| Formula | Space group | Case | Functional | Remark | Calculated band gap [eV] | experiment |
|---|---|---|---|---|---|---|
| trigonal AlGaAs2 | P3m1, No. 156 | - | DFT (r2SCAN) | - | 1.20 | - |
| Hg2CuTi-type CoTi2Si | - | keeping the Ti2CoGa lattice | WC | - | 0.00 | - |
| Sc2S3 | C2/m | -1.5% uniaxial strain along [010] | TASK | - | 1.90 | unstrained Sc2S3 (Fddd): band gap 2.8 eV |
| Ta2NbIr | P42/mmc | - | hybrid DFT (HSE06) | - | 0.00 | - |
| delafossite CuScO2 | R-3m, No. 166 | under biaxial strain of +0.5% in the (11-20) plane | optB88-vdW | - | 2.39 | unstrained CuScO2 (3-layer polytype, R-3m): optical gap 3.88 eV (powder, UV-vis absorption spectra) |
| trigonal BiMgRbBr6 | P312, No. 149 | - | DFT (LDA) | doubtful: it relaxed to a cell whose proportions differ from the given one's by over 8% | 3.26 | - |
| hexagonal InMo4C2As | P-6m2, No. 187 | - | HSE12s | - | 0.00 | - |
| RbLiSnCl6 | P312 | at 4 GPa | hybrid DFT (HSE06) | - | 4.35 | - |
| A15 V3Ge | Pm-3n, No. 223 | uniaxial [001] strain of -1% | HSE12s | - | 0.00 | unstrained V3Ge (Pm-3n): band gap 0 eV (a metal, no gap) |
| triclinic AlInAg2Te2Se2 | P1, No. 1 | - | evGW0@PBEsol | - | 1.30 | - |
| Pb4Mg2S3Se3 | C2/m | on the lattice of Pb4Cd2S3Se3 | WC | - | 0.72 | - |
| orthorhombic Au5Pt | Cmmm, No. 65 | under biaxial strain of -3.6% in the (100) plane | r²SCAN+SOC | - | 0.00 | - |
| monoclinic Zr2TiS2Se4 | C2/m, No. 12 | - | HSE06+D3(BJ) | - | 0.87 | - |
| rhombohedral AlBAs2 | R3m, No. 160 | -3% [1-100] uniaxial strain, lateral dimensions fixed | CAM-B3LYP | doubtful: the step to a band edge, which was taken from another method's bands, may not hold here | 3.76 | - |
| Sc3VO4Cl4 | Fmm2 | - | HSE06+D3(BJ) | - | 3.31 | - |
| monoclinic VAuO3 | Cm, No. 8 | - | B3PW91 | - | 2.58 | - |
| TaSeS | P2/m | on the lattice of PtSeS | hybrid DFT (HSE06) | - | 0.00 | unstrained TaSeS (1T, P-3m1): band gap 0 eV (a metal, no gap) |
| orthorhombic AgNCO | Cmcm, No. 63 | under biaxial strain of +0.8% in the (010) plane | HSE06+D3 | doubtful: it relaxed to a cell whose proportions differ from the given one's by over 8% | 3.58 | unstrained AgNCO (Cmcm): optical gap 4.0 eV (optical) |
| tetragonal MnGa2S4 (manganese thiogallate) | I-4, No. 82 | - | DD-r²SCANH | - | 3.63 | band gap 3.47 eV (single crystal, in the basal plane, spectroscopic ellipsometry) |
| rhombohedral Bi3GaAl2Rb3H3 | R3, No. 146 | - | evGW@r²SCAN | - | 1.12 | - |
| CsAgO2 | C2/c | - | hybrid DFT (HSE06) | - | 2.95 | - |
| trigonal Zr4HfS3Se7 | P3m1, No. 156 | - | HSEsol | - | 0.94 | - |
| rhombohedral Al3InCd2O8 | R-3m, No. 166 | - | GW (G0W0@HSE06) | - | 4.13 | - |
| rhombohedral SnMg2GeS6 | R3, No. 146 | - | GW (G0W0@HSE06) | - | 2.48 | - |